HSE06@PBE predicts that Al2PAs (P3m1) has a computed band gap E_g of 2.02 eV.

DFT (PBE) gives K2AgTiF6 (Fm-3m) (remark: doubtful: the cells may be in different spin or electronic states, so their differences needn't come from the stated change) a ΔH_f of -2.63 eV atom⁻¹.

r2SCAN meta-GGA gives Th3Si2 (P4/mbm) (+2% biaxial strain in the (100) plane, other dimensions held) (remark: without LO-TO splitting) a highest optical phonon frequency at Γ of 298 cm⁻¹.

DFT (PBE) predicts that TiTaCr2C2 (#99) (remark: doubtful: it includes the strain energy of another functional's geometry) has a ΔH_f of -0.54 eV atom⁻¹.

DFT-LDA predicts that zinc-blende CdTe (F-43m) (-1.5% biaxial strain in the (001) plane) has a computed E_g^dir of 0.667 eV. When unstrained CdTe (sphalerite, F-43m) is measured, the band gap is 1.5 eV (at Γ).

DFT (PBEsol) gives BaS2 (C2/c) (+3% biaxial strain in the (001) plane) a strain energy of 7.787 meV atom⁻¹ and a mean in-plane normal stress in the tension-positive convention of 1.465 GPa.

DFT (PBE) predicts that TiPdSi2 (#31) has a cell parameter a of 3.916 Å, a cell length b of 5.865 Å, a unit-cell parameter c of 5.082 Å, a volumetric mass density of 5.987 g/cm^3, an average distance from each atom to its closest neighbor of 2.549 Å and a shortest Ti–neighbor distance in the first coordination shell of 2.609 Å.

r2SCAN meta-GGA predicts that ordered Ca0.5Sr0.5TiO3 (#38) (-2% biaxial strain parallel to (001)) has a computed band gap E_g of 2.57 eV.

PBE0 predicts that KCdSb (#129) (biaxially strained by +3% in the (001) plane, cell otherwise fixed) has a computed band gap E_g of 0.00 eV.

DFT (PBEsol) predicts that LaC6 (#194) has a volumetric mass density of 4.580 g/cm^3, an average distance from each atom to its closest neighbor of 1.628 Å, a cell parameter a of 4.319 Å, a unit-cell parameter c of 9.470 Å and an average of the 12 shortest interatomic distances from the La site of 2.771 Å.

DFT (PBE) predicts that Sc5RuN6 (#164) has a computed band gap E_g of 0.00 eV.

DFT (PBE) predicts that tungsten trioxide (#113) (remark: doubtful: the cell is unstable against strain in DFT) has a C11 of 170.7 GPa, a C12 of 189.9 GPa, a C13 of 122.7 GPa, a C33 of 177.1 GPa and a C44 of 58.00 GPa.

DFT (PBE) gives RbLiTa2O6 (Amm2) (-1% biaxial strain in the (001) plane) a cell parameter a of 7.894 Å, a cell length b of 5.621 Å, a unit-cell parameter c of 5.841 Å, a volumetric mass density of 7.052 g/cm^3, an average distance from each atom to its closest neighbor of 2.013 Å and a shortest Li–neighbor distance in the first coordination shell of 1.937 Å.

DFT (PBEsol) gives CsCl-type RbBr (Pm-3m) (on the lattice of CsBr) a mean high-frequency relative permittivity of 2.818, a long-wavelength refractive index n_∞ averaged over polarisation directions of 1.679 and a birefringence (n_e − n_o) of 0.000. As measured, unstrained RbBr (Fm-3m) has an electronic permittivity of 2.34 (square of refractive index) and a refractive index of 1.553 (powder, at 589 nm, grain immersion in white light).

GFN1-xTB (tight binding) gives Si2CGe (#160) (+4.5% biaxial strain parallel to (0001)) an average volume per atom of 18.8 Å³ per atom.

revTPSS predicts that MnFe7B4 (#35) (+2.4% biaxial strain parallel to (001)) has a magnetic moment per atom of 1.30 μB/atom.